compound & symmetry & case & measured & theory & remark & result \\
\hline
CaYRhPd & F-43m & - & - & DFT-HSE06 & - & D(E) averaged from about 0.4 eV below to about 0.4 eV above E_F 0.358 states/eV per atom \\
In4Ga3Te6Se & P-1, triclinic & neutral indium interstitial, vs. pure elements, 28 atoms/cell & - & DFT-PBEsol & - & defect formation enthalpy ΔH_f 1.26 eV \\
Mg3Zn5S5Te3 & P3m1, trigonal & - & - & DFT-HSE06 & - & calculated largest E_g near the Fermi energy 1.341 eV; calculated E_gap (HOMO-LUMO) 1.341 eV \\
HfCu2Si2(100) surface & I4/mmm, tetragonal & thickness t = 3.7 Å & - & HLE17 & - & calculated bandgap energy 0.00 eV \\
HgInCl & I4/mmm, tetragonal & - & - & rVV10 & - & compression modulus 21 GPa \\
Mn2VS4 & C2/m & (001) surface, 10.4 Å film & - & vdW-DF-cx & - & D(E) averaged from about 0.2 eV below to about 0.2 eV above E_F 0.687 states/eV per atom; spin polarization P close to the Fermi level 35.35 %; highest spin magnetic moment among all atomic sites 4.149 μ_B \\
Rb2TeSe2 & Cmc21, orthorhombic & - & - & PBEsol+D3(BJ) & doubtful: it includes the strain energy of another functional's geometry & E_form -0.80 eV per atom \\
In2Sb2SeS & Pm, monoclinic & - & - & HSE06+D3 & - & calculated bandgap energy 1.49 eV \\
Sb6S4Se2Te3 & - & neutral antimony on the sulfur site (site 3 of 4) in a sheet, vs. pure elements, 30 atoms/cell & - & DFT-HSE06 & doubtful: it includes the strain energy of another functional's geometry & defect formation enthalpy ΔH_f 1.10 eV \\
corundum-type V2O3 & R-3c, rhombohedral & molybdenum substituting for vanadium, 1 out of 16 & - & DFT-r2SCAN & doubtful & D(E) averaged from about 0.4 eV below to about 0.4 eV above E_F 0.440 states/eV per atom; spin polarization P close to the Fermi level 96.45 %; total spin moment m_s of the cell 27 μ_B; highest spin magnetic moment among all atomic sites 1.663 μ_B \\
B82-Zr2Al & P63/mmc, hexagonal & - & - & r2SCAN-L & - & E_form -0.39 eV per atom \\
Fe2CoSnN & P4/mmm, tetragonal & neutral vacancy on the iron sublattice, vs. pure elements, 30 atoms/cell & - & SOGGA11 & doubtful: it includes the strain energy of another functional's geometry & defect formation enthalpy ΔH_f 0.10 eV \\
Cu2PS4 & I-42m & (100) surface, 13.3 Å film & - & PBEsol+D3(BJ) & - & calculated bandgap energy 0.00 eV \\
KZnP & P63/mmc & (11-20) surface, 6.1 Å film & - & DFT-r2SCAN & - & EA 2.64 eV \\
BaOsF6(11-20) surface & R-3m, rhombohedral & thickness t = 11.3 Å & - & r2SCAN+rVV10 & - & VBM depth below vacuum 5.41 eV \\
Zr2PdAl & P4/mmm, tetragonal & - & - & DFT-PBEsol & without LO-TO splitting & highest-frequency Γ mode without LO–TO splitting 297 cm^-1 \\
In2ScPd3 & P4/mmm & - & - & OFR2 & - & calculated bandgap energy 0.00 eV \\
HfSi2 & C2/c, monoclinic & aluminum substituting for hafnium, 1 out of 10 & - & r2SCAN+SOC & - & D(E) averaged from about 0.4 eV below to about 0.4 eV above E_F 0.258 states/eV per atom \\
Cd3SnS4 & P4/mmm, tetragonal & neutral vacancy on the cadmium sublattice (site 2 of 2), vs. pure elements, 32 atoms/cell & - & DFT-r2SCAN & doubtful & defect formation enthalpy ΔH_f 1.43 eV \\
Mg2ZrFeRh4 & P4/mmm & Cd substituting for Mg (site 2 of 2), 1 in 8 & - & DFT-r2SCAN & - & lattice parameter a 4.382 angstrom; c lattice constant 6.264 angstrom; average bond length at the dopant site (8 nearest neighbors) 2.778 angstrom; relative variation of the volume per atom 0.441 % \\
Ca3SnGe5P6 & Cm, monoclinic & - & - & r2SCAN+rVV10 & - & average distance from Ge to its 3 nearest neighbors 2.499 angstrom; average distance from Sn to its 3 nearest neighbors 2.661 angstrom \\
Mo15Co & Pm-3m, cubic & tantalum substituting for molybdenum (site 4 of 4), 1 out of 30 & - & DFT-r2SCAN & - & lattice parameter a 6.280 angstrom; average bond length at the dopant site (8 nearest neighbors) 2.744 angstrom; relative variation of the volume per atom 0.387 % \\
SrAuIn(010) surface & Pnma, orthorhombic & thickness t = 9.5 Å & - & DFT-r2SCAN & - & average nearest-neighbour interatomic distance 2.934 angstrom; film thickness measured between the outermost atomic centers 7.338 angstrom; shortest interatomic distance d_min 2.776 angstrom \\
RhSn2 & Fm-3m, cubic & bismuth substituting for tin, 1 out of 16 & - & DFT-HSE06 & doubtful & substitution energy E_sub 0.44 eV \\
GaAl4P2Sb3 & Imm2, orthorhombic & neutral vacancy on the phosphorus sublattice, vs. pure elements, 30 atoms/cell & - & DFT (LDA) & doubtful: it includes the strain energy of another functional's geometry & defect formation enthalpy ΔH_f 3.46 eV \\
RuCo6Rh2 & Immm, orthorhombic & - & - & DFT-PBEsol & - & mass density 10.95 g cm⁻³; average nearest-neighbour interatomic distance 2.473 angstrom; lattice parameter a 3.512 angstrom; lattice constant b 7.489 angstrom; c lattice constant 7.620 angstrom; average distance from Rh to its 12 nearest neighbors 2.519 angstrom \\
NiWO4 & P2/c, monoclinic & - & volume = 10.65 Å³/atom (diffraction) & DFT-PBEsol & not the ground state & V/N 10.4 Å³/atom \\
Hf5Ge3 & P63/mcm, hexagonal & silver substituting for hafnium (8-fold site), 1 out of 20 & - & MS1 & doubtful: it includes the strain energy of another functional's geometry & substitution energy E_sub 1.86 eV \\
W3Te4 & - & film with its surfaces parallel to the (10-11) planes, thickness ~14 Å, S replacing the outermost Te atoms & - & HSE12s & - & work function Φ 5.10 eV \\
α-V2O5 & - & arsenic substituting for oxygen (1-fold site), 1 out of 20 & - & PBE0-1/3 & - & total spin moment m_s of the cell 5 μ_B; highest spin magnetic moment among all atomic sites 0.866 μ_B \\
SnS2 & R-3m, rhombohedral & germanium substituting for tin (site 1 of 2), 1 out of 12 & - & rVV10 & - & substitution energy E_sub 0.82 eV \\
RhCo2 & Fd-3m, cubic & neutral vacancy on the rhodium sublattice, simulation box of 24 atoms & - & DFT-r2SCAN & - & D(E) averaged from about 0.4 eV below to about 0.4 eV above E_F 0.781 states/eV per atom; spin polarization P close to the Fermi level -67.59 %; total spin moment m_s of the cell 37.57 μ_B; highest spin magnetic moment among all atomic sites 2.091 μ_B \\